Simulation summary

Si3C in P-3m1 by CHGNet 0.3.0 (machine-learned potential) (remark: doubtful: it relaxed to a cell whose proportions differ from the given one's by over 8%; without LO-TO splitting) -> highest-frequency Γ mode without LO–TO splitting 661 cm⁻¹
Zr2PdAl3 in R-3m, no. 166, +3% uniaxial strain along [1-100], other dimensions held by EAM (force field) (remark: doubtful: it relaxed to a cell whose proportions differ from the given one's by over 8%; without LO-TO splitting) -> highest-frequency Γ mode without LO–TO splitting 368 cm⁻¹
hafnium disulfide (HfS2) in R-3m, no. 166, at 0.5 GPa by rev-vdW-DF2 (remark: without LO-TO splitting) -> highest-frequency Γ mode without LO–TO splitting 328 cm⁻¹; vs experimental value: HfS2 (1T, P-3m1) at ambient pressure: highest zone-centre phonon = 340.2 cm⁻¹ (300 K, Raman scattering)
LiIn2SbTe2 in I-4m2, no. 119 by PET-OMAD-S (machine-learned potential) (remark: without LO-TO splitting) -> highest-frequency Γ mode without LO–TO splitting 334 cm⁻¹
NbTaV in Imma, no. 74, +4.5% shear strain between [100] and [001] by PBEsol (remark: without LO-TO splitting) -> highest-frequency Γ mode without LO–TO splitting 343 cm⁻¹
anti-ReO3 copper nitride, +2.25% biaxial strain in the (001) plane by r2SCAN (remark: without LO-TO splitting) -> highest-frequency Γ mode without LO–TO splitting 711 cm⁻¹; vs experimental value: Cu3N (cubic anti-ReO3, Pm-3m): highest zone-centre phonon = 629.1 cm⁻¹ (film, FTIR reflectivity and transmissivity)
VMoPt4 in Pmmm, no. 47 by PBEsol (remark: without LO-TO splitting) -> highest-frequency Γ mode without LO–TO splitting 232 cm⁻¹
In5AlP4As2 in P3m1, no. 156, on the lattice of In5AlP4Sb2 by PBEsol (remark: without LO-TO splitting) -> highest-frequency Γ mode without LO–TO splitting 392 cm⁻¹
HfZr2Se3Te3 in P3m1, no. 156, at 3 GPa by rVV10 (remark: without LO-TO splitting) -> highest-frequency Γ mode without LO–TO splitting 239 cm⁻¹
NbPdSi in Pnma, no. 62 by PET-OMAD-S (machine-learned potential) (remark: without LO-TO splitting) -> highest-frequency Γ mode without LO–TO splitting 378 cm⁻¹
CdV4GaC2 in P-6m2, no. 187 by PET-OMAD-S (machine-learned potential) (remark: without LO-TO splitting) -> highest-frequency Γ mode without LO–TO splitting 714 cm⁻¹
Cu3Sn in P63/mmc, no. 194 by PBEsol (remark: without LO-TO splitting) -> highest-frequency Γ mode without LO–TO splitting 229 cm⁻¹
Co2FeGa in P4/mmm, no. 123 by r2SCAN (remark: without LO-TO splitting) -> highest-frequency Γ mode without LO–TO splitting 297 cm⁻¹
SnHg3ZnS5 in R3m, no. 160 by MACE-MPA-0 (machine-learned potential) (remark: without LO-TO splitting) -> highest-frequency Γ mode without LO–TO splitting 292 cm⁻¹
V3Ni2 in I4/mmm, no. 139 by PET-OMat-S (machine-learned potential) (remark: without LO-TO splitting) -> highest-frequency Γ mode without LO–TO splitting 299 cm⁻¹
Cs2SiCl6 in Fm-3m, no. 225 by PET-MAD-S 1.6 (machine-learned potential) (remark: without LO-TO splitting) -> highest-frequency Γ mode without LO–TO splitting 408 cm⁻¹
MnGaGe in P4/nmm, no. 129, -2.4% biaxial strain in the (100) plane by r2SCAN (remark: without LO-TO splitting) -> highest-frequency Γ mode without LO–TO splitting 274 cm⁻¹
ordered ScSe0.5Te0.5 in R-3m, no. 166 by HSE06 (remark: without LO-TO splitting) -> highest-frequency Γ mode without LO–TO splitting 254 cm⁻¹
Cu2Sb-type manganese aluminum germanide, -2% uniaxial strain along [001] by PBEsol (remark: without LO-TO splitting) -> highest-frequency Γ mode without LO–TO splitting 355 cm⁻¹
SnSi5C6 in C222, no. 21 by GFN1-xTB (tight binding) (remark: without LO-TO splitting) -> highest-frequency Γ mode without LO–TO splitting 782 cm⁻¹
Rb2PdAsP in P21/m, no. 11, -1.2% biaxial strain in the (001) plane by r2SCAN (remark: without LO-TO splitting) -> highest-frequency Γ mode without LO–TO splitting 406 cm⁻¹
PtSe in R3m, no. 160 by PET-OMAD-S (machine-learned potential) (remark: without LO-TO splitting) -> highest-frequency Γ mode without LO–TO splitting 229 cm⁻¹
HfTeHBr in R3m, no. 160 by HSE06+D3(BJ) (remark: without LO-TO splitting) -> highest-frequency Γ mode without LO–TO splitting 1171 cm⁻¹
H5NI2 in Imm2, no. 44 by LDA (remark: without LO-TO splitting) -> highest-frequency Γ mode without LO–TO splitting 3043 cm⁻¹
NbNi2 in P6/mmm, no. 191, at 12 GPa by HSE06 (remark: without LO-TO splitting) -> highest-frequency Γ mode without LO–TO splitting 307 cm⁻¹
ordered Mg0.25Cd0.5Hg0.25S in P3m1, no. 156 by r2SCAN (remark: without LO-TO splitting) -> highest-frequency Γ mode without LO–TO splitting 357 cm⁻¹
ordered Ta0.5Nb0.5P in Pmm2, no. 25, +0.75% biaxial strain in the (010) plane by PBEsol (remark: without LO-TO splitting) -> highest-frequency Γ mode without LO–TO splitting 398 cm⁻¹
SiPtO4 in I41md, no. 109 by PBEsol (remark: without LO-TO splitting) -> highest-frequency Γ mode without LO–TO splitting 893 cm⁻¹
BaPtZnIn in R3m, no. 160, +1.5% uniaxial strain along [0001] by PET-OMAD-S (machine-learned potential) (remark: without LO-TO splitting) -> highest-frequency Γ mode without LO–TO splitting 185 cm⁻¹
Hg4SSe3 in P-4m2 by r2SCAN (remark: without LO-TO splitting) -> highest-frequency Γ mode without LO–TO splitting 229 cm⁻¹
ordered KNa0.5Li0.5S0.5Se0.5 in Pmm2, no. 25 by r2SCAN (remark: without LO-TO splitting) -> highest-frequency Γ mode without LO–TO splitting 303 cm⁻¹
CaAg2GeS4 in I222, no. 23, +0.75% uniaxial strain along [100] by SevenNet-0 (machine-learned potential) (remark: without LO-TO splitting) -> highest-frequency Γ mode without LO–TO splitting 349 cm⁻¹